Computed values

At the TASK level, the (10-10) face of C14 ReBe2 (11.3 Å thin film) shows a theoretical energy band gap of 0.00 eV.

At the rVV10 level, tellurium-site chlorine (Cl_{Te}) (site 2 of 2) in MoTa2Se4Te2 in P3m1 (substitution level 1/8) (remark: doubtful: the cells may differ in a second way, such as a distortion that only some of them made, so their differences needn't come from the stated change) shows a DOS within ~0.4 eV of E_F of 0.579 states/eV per atom.

At the DFT-r2SCAN level, vanadium-site tantalum (Ta_{V}) in RhIr6V in P4/mmm (substitution level 1/4) shows a lattice constant a of 3.832 Å, a unit-cell edge length c of 7.677 Å, an average distance from the impurity site to the 12 nearest atoms of 2.725 Å and a change in average atomic volume of 0.999 %.

According to DFT-HSE06, AgPd2Hf in P4/mmm (remark: doubtful: it includes the strain energy of another functional's geometry) has a ΔE_f of -0.68 eV/atom.

According to mBEEF, tin-site antimony (Sb_{Sn}) (site 2 of 3) in Sn6Pd6Ca in C2/m (substitution level 1/12) has a DOS within ~0.4 eV of E_F of 0.401 states/eV per atom.

According to r2SCAN+D3(BJ)-ATM, a neutral Sc vacancy in YScAuAg in F-43m (32-atom cell, from the pure elements) has a defect formation energy of 1.54 eV.

At the DFT-HSE06 level, the (100) surface of Ni3Sb in I4/mmm (7.3 Å film) (remark: doubtful: it includes the strain energy of another functional's geometry) shows a surface formation energy of 1.87 J/m².

According to mBEEF, neutral iron on the zirconium site (Fe_{Zr}) in NiFe3Zr2 in R-3m (24-atom supercell, referenced to the pure elements) (remark: not the ground state; doubtful: it includes the strain energy of another functional's geometry) has a defect formation energy of 0.24 eV.

At the DFT-PBEsol level, the (010) surface of PtGeS in Pca21 (11.8 Å film) shows a theoretical smallest direct gap of 1.026 eV.

At the DFT-HSE06 level, CdCu2GeSe4 in Pmn21 shows a lattice constant a of 8.137 Å, a b-axis lattice constant of 6.933 Å, a unit-cell edge length c of 6.645 Å, a D_calc of 5.564 g/cm^3, a mean NN distance of 2.426 Å and a smallest interatomic separation of 2.380 Å. In the lab, CdCu2GeSe4 (Pmn21) shows a = 8.051, b = 6.862, c = 6.586 Å (295 K, powder XRD, on the paper's own axes) and a density of 5.686 g/cm³ (wurtz-stannite, 300 K, X-ray).

At the GW (G0W0@PBE) level, oxygen-site sulfur (S_{O}) (site 8 of 8) in ordered Mg0.125Cd0.375Zn0.5O in Pm (substitution level 1/16) shows a theoretical largest E_g near the Fermi energy of 1.353 eV and a theoretical ε(lowest unoccupied) − ε(highest occupied) of 1.353 eV.

According to MACE-MPA-0+D3(BJ) (machine-learned potential), orthorhombic TaLaO4 has an atomic volume of 13.8 A^3/atom. In experiments on it, the volume is 13.61 Å³/atom (diffraction).